Simulation summary

We ran DFT (r2SCAN) on YIn (Cmcm, no. 63) and found that its volume is 28.3 Å³ per atom. Experiment gives YIn (Pm-3m) a volume of 27.65 Å³/atom (diffraction). When LiFe3O5 (P21) is calculated with DFT-PBE, the volume is 13.2 Å³ per atom. We ran DFT (r2SCAN) on AlSeI (Pmn21) and found that its volume is 33.3 Å³ per atom. When P2NBr7 (C2) is calculated with r²SCAN+D4, the volume is 32.1 Å³ per atom. When TlAgF₆ (P1̄, no. 2) is calculated with DFT (r2SCAN), the volume is 13.1 Å³ per atom. We ran r²SCAN+rVV10 on VMnNi2Sb2 (P-4m2) and found that its volume is 16.7 Å³ per atom. When TbZn₂ (Imma, no. 74) is calculated with DFT-PBE, the volume is 20.3 Å³ per atom. Experiment gives it a volume of 20.15 Å³/atom (diffraction). We ran HSEsol on K₅NaS₃ (P3m1, no. 156) and found that its volume is 31.3 Å³ per atom. We ran r²SCAN+D4 on N₂IO₆Br (P1, no. 1) and found that its volume is 18.2 Å³ per atom. We ran DFT-PBE on BeMn(OH)₄ (P2₁, no. 4) and found that its volume is 9.6 Å³ per atom. We ran DFT (r2SCAN) on Lu2Ni8Be9 (R-3m) and found that its volume is 10.6 Å³ per atom. We ran DFT (r2SCAN) on CaHg₂ (P6/mmm, no. 191) and found that its volume is 25.2 Å³ per atom.